Computed values

1. potassium hydrogen fluoride (KHF2) [I4/mcm]: PBE volume 14.2 Å³ per atom; vs lab value: volume 13.68 Å³/atom (diffraction)
2. In3Ga5As8 [Pm]: PBEsol mean distance from the As site to its 4 nearest neighbours 2.524 Å
3. CsNS [Amm2]: LDA (remark: without LO-TO splitting) highest zone-center phonon 1057 cm⁻¹
4. ScGe2SbSe5 [P3m1]: LDA volume 22.6 Å³ per atom
5. RbV3NbO9 [Pmn21]: PBE+U formation energy -2.62 eV per atom
6. sulphur (S) [P3121]: PBE hole mass (harmonic mean over directions) 0.879 m_e
7. Cr3SnN [R-3m]: MS2 magnetic moment 0.00 μB per atom
8. NbLi4O4 [I4/m], +3% biaxial strain in the (001) plane, other dimensions held: PBE computed band gap 0.00 eV
9. Ir3Zr2Li3B [R3m], -0.75% uniaxial strain along [0001]: PET-OMAD-S (machine-learned potential) volume 13.7 Å³ per atom
10. HfTi2SiO8 [C2/m]: PBEsol formation energy -3.04 eV per atom
11. AlBAs2 [P-6m2]: LDA density of states within about 0.4 eV of the Fermi level 0.365 states/eV per atom
12. Fe6Sr4SeO16 [Fmm2]: PBE+U largest spin moment on one atom 4.210 μB